DFT results

RhHfGe (P6̄2m, #189) was studied in GGA-PBEsol, where its mean atomic volume equals 16.0 Å³/atom.
Within GGA-PBEsol, NiAs-type CrTe (P6₃/mmc, #194) (-2.4% biaxial strain in the (11-20) plane) is found to have a mean atomic volume of 20.1 Å³/atom. In the lab, unstrained CrTe (P63/mmc) shows a volume of 21.31 Å³/atom (diffraction).
Within GGA-PBEsol, SnAl₂SrO₆ (P4/mmm, #123) is found to have a mean atomic volume of 10.3 Å³/atom.
Within PBE+U, NiCu₂KF₇ (C2/c, #15) is found to have a mean atomic volume of 13.5 Å³/atom.
Within LDA, B3 AlSb (-2% uniaxial strain along [111]) is found to have a mean atomic volume of 28.1 Å³/atom. Experiment gives unstrained AlSb (F-43m) a volume of 28.86 Å³/atom (diffraction).
Within PET-OMAD-S (machine-learned potential), WK₂Cl₆ (Fm3̄m, #225) is found to have a mean atomic volume of 25.1 Å³/atom.
L21 AlRu₂Nb (at 4.5 GPa) was studied in r²SCAN, where its mean atomic volume equals 14.3 Å³/atom. In the lab, AlRu2Nb (Fm-3m) at ambient pressure shows a volume of 14.43 Å³/atom (diffraction).
LaLuIn2O6 (I-42m) was studied in r²SCAN, where its mean atomic volume equals 13.4 Å³/atom.